Computed values

formula	system	experiment	method	hole conductivity effective mass (directional harmonic mean) [m₀]	maximum local spin moment [μB]
ilmenite-type MnGeO3	at p = 15 GPa	MnGeO3 (R-3) at ambient pressure: ordered moment = 4.6 μB (for Mn, 4.2 K, time-of-flight neutron powder diffraction)	LAK	2.745	4.483